Nb2CAs MAX phase: calculated and measured properties

Debye temperature
- lab: 520 K (211 MAX phase, calorimetric)
- calculated, vdW-DF-cx: 544 K
- calculated, PET-OMAD-S (machine-learned potential): 523.2 K
- calculated, revTPSS: 544 K
- calculated, DFT-LDA: 551 K
- calculated, r2SCAN meta-GGA: 549 K
- calculated, optB88-vdW: 530 K
- calculated, HSE06 hybrid DFT: 580 K
- calculated, vdW-DF3-opt2: 539 K
- calculated, rev-vdW-DF2: 537 K
- calculated, OFR2: 544 K
- calculated, PBE0: 594 K
- calculated, B3LYP: 559 K
- calculated, DFT (PBE): 529 K
- calculated, DFT (PBEsol): 543 K

Superconducting temperature
- lab: 2 K (roughly)
- calculated, anisotropic Eliashberg theory in r2SCAN: 1 K
- calculated, isotropic Eliashberg theory in r2SCAN: 1 K
- calculated, r2SCAN, by McMillan's formula: 1.2 K
- calculated, r2SCAN, by Allen and Dynes formula: 1.2 K
- calculated, r2SCAN meta-GGA: 1 K

Thermal expansion at 300 K
- lab: 7.3 10⁻⁶/K (211 MAX phase, polycrystal, dilatometry)
- lab: 5.5 10⁻⁶/K (average over a and c axes, high-temperature diffraction)
- calculated, PET-OMAD-S (machine-learned potential): 5.112 10⁻⁶/K
- calculated, DFT (PBEsol): 5.8 10⁻⁶/K

Resistivity at 300 K
- lab: 130 μΩ cm (211 MAX phase, 300 K)
- calculated, DFT (PBEsol): 17.09 μΩ cm
- calculated, phonons alone in r2SCAN, at 300 K: 18.16 μΩ cm
- calculated, r2SCAN meta-GGA: 18 μΩ cm

Density
- lab: 8.025 g/cm³ (theoretical density from lattice parameters)
- lab: 8.05 g/cm³
- calculated, r2SCAN meta-GGA: 7.88 g/cm³
- calculated, r2SCAN+rVV10: 7.93 g/cm³
- calculated, DFT (PBE): 7.84 g/cm³
- calculated, DFT (PBEsol): 8.07 g/cm³

Band gap
- lab: 0 eV (MAX phase, a metal, no gap)
- calculated, DFT-LDA: 0.00 eV
- calculated, AM05: 0.00 eV
- calculated, PW91: 0.00 eV
- calculated, SCAN: 0.00 eV
- calculated, revPBE: 0.00 eV
- calculated, r2SCAN meta-GGA: 0.00 eV
- calculated, LDA+SOC: 0.00 eV
- calculated, DFT (PBE): 0.00 eV
- calculated, BLYP: 0.00 eV
- calculated, PBE+SOC: 0.00 eV
- calculated, rev-vdW-DF2: 0.00 eV
- calculated, DFT (PBEsol): 0.00 eV
- calculated, TPSS: 0.00 eV
- calculated, WC: 0.00 eV